[r2SCAN meta-GGA] Zn3Al3Si2TaO14 [P321, #150]: volume per atom = 10.6 Å3/atom
[DFT (PBEsol)] Ti6CrSb2 [Amm2], +1% uniaxial strain along [001]: volume per atom = 17.2 Å3/atom
[optB88-vdW] B2 RuGa, +0.75% (001) biaxial strain: volume per atom = 14.2 Å3/atom; vs measured: unstrained RuGa (Pm-3m): volume 13.64 Å³/atom (diffraction)
[DFT (PBEsol)] Hf2ZrSiC4 [P3m1, #156], P3m1 configuration, 30% heteroatomic pairs: volume per atom = 14.4 Å3/atom